compound; space group; system; functional; remark; result; experiment
TlLi2AsS4; I-42m; (100) surface, 6.6 Å slab; HSE06; -; computed min. direct gap 3.070 eV; -
RuLaBa2O6; P-1; Br incorporated on the O sublattice (site 3 of 3), 1 out of 18; GGA-PBEsol; not the ground state; substitution energy 2.43 eV; -
AgNa2P; Cmcm; neutral Ag interstitial, pure-element reservoirs, 32-atom supercell; SCAN+rVV10; doubtful: it includes the strain energy of another functional's geometry; ΔEf 1.53 eV; -
Li4SSe; P4/mmm; -; GGA-PBEsol; -; "min. optical phonon freq. at Γ (imag. as negative) 152.3 cm⁻¹; ε∞ (isotropic average) 4.193; directionally averaged long-wavelength refractive index 2.048; ne − no 0.001"; -
PtRu2W; P4/mmm; neutral Pt vacancy, pure-element reservoirs, 32-atom supercell; r²SCAN; -; ΔEf 3.76 eV; -
TaIr; I41/amd; -; GGA-PBEsol; -; mean atomic volume 15.7 A^3/atom; TaIr (Pmma): volume 15.47 Å³/atom (diffraction)
Hf2AsP; R3m; (11-20) surface, 9.1 Å slab; HSE06; -; density of states N(E) averaged over approximately EF ± 0.2 eV 0.317 states/eV per atom; -
FeTaB; P-62m; (10-10) surface, 20.5 Å slab; r²SCAN; doubtful: the cells may be in different spin or electronic states, so their differences needn't come from the stated change; WF 3.85 eV; -